First-principles data

Crystal	Symmetry	Case	Functional	Volume [Å³ per atom]	measured
fcc iridium	Fm-3m, #225	+1.2% [001] uniaxial strain	PET-MAD-S 1.6 (machine-learned potential)	14.4	unstrained Ir (Fm-3m): volume = 14.15 Å³/atom (diffraction)
cubic WRu2In	Fm-3m, #225	-	PBEsol	15.3	-
B3 aluminum phosphide	-	-	rSCAN	20.5	-
SiO2	Cc	at 6 GPa	PBEsol	12.5	SiO2 (Cc) at ambient pressure: volume = 14.74 Å³/atom (diffraction)
trigonal PdTe2 (palladium ditelluride)	P-3m1, #164	biaxial ε_∥ = +2.4%, (0001) plane	PBEsol	24.4	unstrained PdTe2 (P-3m1): volume = 23.90 Å³/atom (113 K, diffraction)
cubic Ni2AgSi	Fm-3m, #225	-	r2SCAN	12.3	-
rocksalt scandium antimonide	-	-	r2SCAN	25.4	volume = 25.05 Å³/atom (diffraction)
rhombohedral B2AsSb	R3m, #160	-	rSCAN	15.8	-
tetragonal In (indium)	I4/mmm, #139	+3% [100] uniaxial strain	PBEsol	25.7	unstrained In (I4/mmm): volume = 26.02 Å³/atom (diffraction)
zinc-blende BP	F-43m	-	PBE	12.0	volume = 11.68 Å³/atom (diffraction)
rutile germanium dioxide	P42/mnm, #136	biaxial ε_∥ = -2.4%, (001) plane	SCAN	9.1	unstrained GeO2 (P42/mnm): volume = 9.21 Å³/atom (diffraction)
tetragonal AlBP2	P-4m2, #115	biaxial ε_∥ = -2.25%, (110) plane	LDA	15.0	-
trigonal SnCdZnTe3	P3m1, #156	-	PBEsol	34.9	-
cubic LiRuIn2	Fm-3m, #225	-	PET-OMAD-S (machine-learned potential)	16.6	volume = 16.69 Å³/atom (diffraction)
antiperovskite Sc3AlC	Pm-3m	-	LDA	17.3	-
tetragonal CaRu2P2	I4/mmm, #139	-	PBE	16.3	-